First-principles data

| formula | space group | method | result | experiment |
|---|---|---|---|---|
| Sm2Te3 | Pnma | r²SCAN+rVV10 | B/G ratio 1.89; longitudinal sound velocity v_L 3.66 km/s; transverse sound velocity 2.04 km/s; average elastic wave velocity v_m 2.27 km/s; Debye temp. 214 K; glass limit of κ_lat 0.43 W m-1 K-1 | - |
| monoclinic HfGeSe₆ | No. 12 | r²SCAN+rVV10 | EFG V_zz (Hf) 0.97 ×10²¹ V/m²; asymmetry parameter η of the Hf EFG tensor 0.52; Hf quadrupolar coupling magnitude 79.3 MHz; Hf NQR frequency ν_NQR (highest line) 16.5 MHz; EFG V_zz (Ge) -13.6 ×10²¹ V/m²; asymmetry parameter η of the Ge EFG tensor 0.24 | - |
| C14H10Cl2Fe2O4Si | C2/c | r²SCAN+rVV10 | b-axis electron effective mass 6.6 m₀; m_e* at 18° from a 12 m₀; electron effective mass at 18° from the normal to the ab plane 14 m₀ | - |
| hexagonal Zr₆SnO₂F₂₂ | No. 186 | DFT-r2SCAN | mean Bader charge on zirconium atoms 2.89 e; mean Bader charge on tin atoms 1.71 e; mean Bader charge on oxygen atoms -1.26 e; mean Bader charge on fluorine atoms -0.75 e | - |
| cubic ZrNi₄Rh | No. 216 | DFT-r2SCAN | unscreened plasma energy of the conduction electrons 3.08 eV; lowest-energy plasmon 9.37 eV; plasmonic FOM (−Re ε/Im ε) at 633 nm 0.14; solar absorptivity of the opaque material 36 %; visible light transmittance of a 10 nm film 18 %; mean imaginary dielectric constant ε₂ due to interband transitions at wavelengths of 800 to 2500 nm 66 | - |
| trigonal Ba₃Ga₂ZrO₈ | No. 164 | DFT-r2SCAN | B/G ratio 1.94; longitudinal sound velocity v_L 5.52 km/s; transverse sound velocity 3.05 km/s; average elastic wave velocity v_m 3.40 km/s; Debye temp. 404 K; glass limit of κ_lat 1.0 W m-1 K-1 | - |
| monoclinic La₃Rh₄Al₇ | No. 12 | DFT-r2SCAN | mean Bader charge on lanthanum atoms 1.38 e; mean Bader charge on rhodium atoms -2.74 e; mean Bader charge on aluminum atoms 0.97 e | - |
| C6H8O6U | P-1 | r²SCAN+rVV10 | volume 10.2 A^3/atom | volume 10.54 Å³/atom (293 K, diffraction) |
| CsCaPuBr6 | P-31c | r²SCAN+rVV10 | volume 40.8 A^3/atom | - |
| monoclinic YAgSn₂Se₄ | No. 10 | r²SCAN+SOC | spin-orbit-induced spin splitting in the valence band 0.00 meV; spin-splitting coefficient α_VB 0.00 eV Å; conduction-electron spin splitting 0.00 meV; CB spin-splitting coefficient α 0.00 eV Å | - |
| tetragonal BaPd₃As | No. 129 | DFT-r2SCAN | As quadrupolar coupling magnitude 18.5 MHz; As NQR frequency ν_NQR (highest line) 9.25 MHz | - |
| tetragonal Sr₂BiCu₃O₆ | No. 123 | r²SCAN shifted to the HSE06 gap | real part of the refractive index at 589 nm with the electric field perpendicular to c 2.64; n_c(589 nm) 2.21 | - |